First-principles data

formula  symmetry  case  functional  V/N [A^3/atom]  observed
RhCu6  R-3m  -  GFN1-xTB (tight binding)  13.9  -
CsTl2OCl  P4/mbm  -  MACE-MPA-0 (machine-learned potential)  31.8  -
cesium hexabromobismuthate(III) (Cs3BiBr6)  Fm-3m  -  DFT (r2SCAN)  48.1  -
IrIn2BiO8  Cmmm  -0.8% biaxial strain in the (001) plane  SevenNet-l3i5 (machine-learned potential)  13.1  -
NaLi2AcP2  P-3m1  uniaxial strain ε = -0.8% along [0001]  DFT (r2SCAN)  20.1  -
zirconium germanate (ZrGeO4)  P4/nbm  +2% biaxial strain parallel to (001)  r²SCAN+D3(BJ)  10.5  unstrained ZrGeO4 (I41/a): volume 10.41 Å³/atom (diffraction)
Hg2MgZnSe4  Fmm2  -  DFT (r2SCAN)  26.9  -
Hf3Ir2PdZnIn2  Amm2  -  DFT (r2SCAN)  17.9  -